{"formula": "beryllium lead antimonide BePbSb2", "sg": "I-42d, no. 122", "case": "+1% biaxial strain parallel to (100)", "xc": "r2SCAN meta-GGA", "wavenumber of the lowest-lying optical phonon at the Brillouin zone centre (negative if imaginary) [1/cm]": 45.30}
{"formula": "WS (tungsten monosulfide)", "sg": "P-6m2, no. 187", "xc": "rSCAN", "near-Fermi-level density of states (DOS, window half-width ≈ 0.2 eV) [states/eV per atom]": 0.823, "average Fermi velocity [10⁵ m/s]": 5.765}
{"formula": "HfTi2VN4", "sg": "P3m1", "xc": "r2SCAN meta-GGA", "phonon-limited basal-plane resistivity at 300 K [μΩ·cm]": 130.8, "ρ_ph(300 K) along c [μΩ·cm]": 56.53, "electron-phonon coupling parameter": 0.876, "electronic mean free path ℓ at 300 K [nm]": 1.904}
{"formula": "V2CGe", "sg": "P63/mmc", "case": "+2.25% shear strain between [1-100] and [11-20]", "xc": "r2SCAN meta-GGA", "near-Fermi-level density of states (DOS, window half-width ≈ 0.2 eV) [states/eV per atom]": 0.602, "total energy per atom referenced to zero strain [meV atom⁻¹]": 1.684, "shear component of the stress tensor [GPa]": 2.040}
{"formula": "TiAgAl intermetallic", "sg": "P6_3/mmc, no. 194", "case": "in the TiPdAl lattice", "xc": "MACE-MPA-0 (machine-learned potential)", "remark": "without LO-TO splitting", "maximum zone-center phonon frequency (no LO-TO splitting) [1/cm]": 324}
{"formula": "MgYScPt2 intermetallic", "sg": "I-4m2, no. 119", "case": "+1% biaxial strain parallel to (001)", "xc": "r2SCAN meta-GGA", "wavenumber of the lowest-lying optical phonon at the Brillouin zone centre (negative if imaginary) [1/cm]": 57.70}
{"formula": "TiZr2Al intermetallic", "sg": "I4/mmm, no. 139", "xc": "r²SCAN+SOC", "near-Fermi-level density of states (DOS, window half-width ≈ 0.2 eV) [states/eV per atom]": 0.894, "average Fermi velocity [10⁵ m/s]": 3.086}
{"formula": "Zr2S", "sg": "P63/mmc", "xc": "HSE06 hybrid DFT", "wavenumber of the lowest-lying optical phonon at the Brillouin zone centre (negative if imaginary) [1/cm]": 89.55}
{"formula": "Cd2Zn2SSe3", "sg": "P3m1", "xc": "DFT (PBEsol)", "harmonic mean of the directional hole effective masses [mₑ]": 0.267, "isotropic shear modulus μ (Hill approximation) [GPa]": 20.23, "modulus of elasticity (Hill average) [GPa]": 54.51, "elastic stiffness coefficient c11 [GPa]": 85.93, "elastic stiffness coefficient c12 [GPa]": 46.33}
{"formula": "Ru5NiAl6 intermetallic", "sg": "P4/mmm, no. 123", "xc": "DFT (PBEsol)", "near-Fermi-level density of states (DOS, window half-width ≈ 0.4 eV) [states/eV per atom]": 0.665, "isotropic shear modulus μ (Hill approximation) [GPa]": 111.3, "modulus of elasticity (Hill average) [GPa]": 283.7, "elastic stiffness coefficient c11 [GPa]": 324.7, "elastic stiffness coefficient c12 [GPa]": 151.9, "elastic stiffness coefficient c13 [GPa]": 149.6}
{"formula": "Ba2PtZn", "sg": "Amm2", "xc": "HSE06 hybrid DFT", "remark": "without LO-TO splitting", "maximum zone-center phonon frequency (no LO-TO splitting) [1/cm]": 164}
{"formula": "AgNaSn2F6", "sg": "R3", "xc": "SevenNet-0 (machine-learned potential)", "elastic stiffness coefficient c44 [GPa]": 6.15, "ν (Hill average)": 0.394, "speed of sound (longitudinal, polycrystalline) [km s⁻¹]": 2.264, "shear sound speed (polycrystalline) [km s⁻¹]": 0.946, "Debye temperature from elastic constants [K]": 125.3}
{"formula": "La2PSb", "sg": "P4/mmm", "xc": "DFT-LDA", "wavenumber of the lowest-lying optical phonon at the Brillouin zone centre (negative if imaginary) [1/cm]": 68.32}
{"formula": "CdMg2Zn2Se5", "sg": "R3m", "xc": "DFT (PBEsol)", "average volume per atom [Å3/atom]": 25}
{"formula": "indium gallium aluminum phosphide In3GaAlP5", "sg": "R3m, no. 160", "xc": "PET-MAD-S 1.6 (machine-learned potential)", "elastic stiffness coefficient c44 [GPa]": 32.15, "ν (Hill average)": 0.279, "empirically predicted hardness H_V [GPa]": 5.446, "speed of sound (longitudinal, polycrystalline) [km s⁻¹]": 5.291, "shear sound speed (polycrystalline) [km s⁻¹]": 2.929, "Debye temperature from elastic constants [K]": 338.9}
{"formula": "wurtzite aluminium arsenide", "sg": "P6_3mc, no. 186", "xc": "DFT (PBEsol)", "remark": "without LO-TO splitting", "maximum zone-center phonon frequency (no LO-TO splitting) [1/cm]": 357, "experimental value": "AlAs (zinc blende, F-43m): highest zone-centre phonon = 363 cm⁻¹ (Raman)"}
{"formula": "Hf2CrN", "sg": "P63/mmc", "xc": "OFR2", "remark": "not the ground state", "formation energy [eV atom⁻¹]": -0.8}
{"formula": "titanium zirconium tantalum silicide TiZrTa2Si2", "sg": "I4mm, no. 107", "xc": "HSE06 hybrid DFT", "average volume per atom [Å3/atom]": 17}
{"formula": "Na2PbS2", "sg": "P-3m1", "xc": "DFT (PBEsol)", "bulk modulus B [GPa]": 41}
{"formula": "Cs2Ag2SeTe", "sg": "P4mm", "xc": "mBJ", "remark": "doubtful", "harmonic mean of the directional hole effective masses [mₑ]": 0.792}
{"formula": "Fe3Se4 (triiron tetraselenide)", "sg": "Fd-3m, no. 227", "case": "pressure: 5 GPa", "xc": "r2SCAN meta-GGA", "remark": "doubtful", "wavenumber of the lowest-lying optical phonon at the Brillouin zone centre (negative if imaginary) [1/cm]": 85.97}
{"formula": "LaScGa2 intermetallic", "sg": "P4/mmm, no. 123", "case": "uniaxial strain ε = +0.5% along [001]", "xc": "PET-MAD-S 1.6 (machine-learned potential)", "remark": "without LO-TO splitting", "maximum zone-center phonon frequency (no LO-TO splitting) [1/cm]": 188}
{"formula": "hafnium titanium platinum sulfide HfTi2PtS8", "sg": "C2/m, no. 12", "xc": "r2SCAN meta-GGA", "wavenumber of the lowest-lying optical phonon at the Brillouin zone centre (negative if imaginary) [1/cm]": -129.8}
{"formula": "Ga5As4Sb", "sg": "R3m, no. 160", "xc": "PET-OMAD-S (machine-learned potential)", "isotropic shear modulus μ (Hill approximation) [GPa]": 34.80, "modulus of elasticity (Hill average) [GPa]": 87.00, "elastic stiffness coefficient c11 [GPa]": 109.7, "elastic stiffness coefficient c12 [GPa]": 33.79, "elastic stiffness coefficient c13 [GPa]": 28.56, "elastic stiffness coefficient c33 [GPa]": 121.3}
{"formula": "RhAl5 intermetallic", "sg": "P4/mmm, no. 123", "xc": "rMS-RPBEl", "near-Fermi-level density of states (DOS, window half-width ≈ 0.2 eV) [states/eV per atom]": 0.353}
{"formula": "HfRhNiCu", "sg": "Pmmm", "case": "-1.6% biaxial strain in the (001) plane", "xc": "WC", "near-Fermi-level density of states (DOS, window half-width ≈ 0.2 eV) [states/eV per atom]": 0.260, "average Fermi velocity [10⁵ m/s]": 3.048, "total energy per atom referenced to zero strain [meV atom⁻¹]": 7.508, "mean in-plane normal stress in the tension-positive convention [GPa]": -5.859}
{"formula": "scandium aluminum nitride Sc3AlN4", "sg": "Pm-3m, no. 221", "case": "under uniaxial strain of -2.25% in the [001] direction, other dimensions fixed", "xc": "WC", "calculated band gap E_g [eV]": 0.2}
{"formula": "Sc3InN4", "sg": "I4/mmm", "case": "at 1.5 GPa", "xc": "PET-OMat-S (machine-learned potential)", "remark": "without LO-TO splitting", "maximum zone-center phonon frequency (no LO-TO splitting) [1/cm]": 514}
{"formula": "InN (indium mononitride)", "sg": "F-43m, no. 216", "case": "uniaxial strain ε = +2% along [110]", "xc": "HSEsol", "calculated band gap E_g [eV]": 0.3, "experimental value": "unstrained InN (zincblende, F-43m): band gap = 0.61 eV (direct)"}
{"formula": "V2CSb", "sg": "P6_3/mmc, no. 194", "xc": "r2SCAN meta-GGA", "wavenumber of the lowest-lying optical phonon at the Brillouin zone centre (negative if imaginary) [1/cm]": 67.18}
{"formula": "Ta3WCo2 intermetallic", "sg": "Fmm2, no. 42", "case": "+0.75% biaxial strain parallel to (001)", "xc": "EAM (force field)", "wavenumber of the lowest-lying optical phonon at the Brillouin zone centre (negative if imaginary) [1/cm]": 79.80}
{"formula": "barium gallium aluminum sulfide BaGaAlS4", "sg": "P4/nbm, no. 125", "xc": "r2SCAN meta-GGA", "harmonic mean of the directional hole effective masses [mₑ]": 0.768}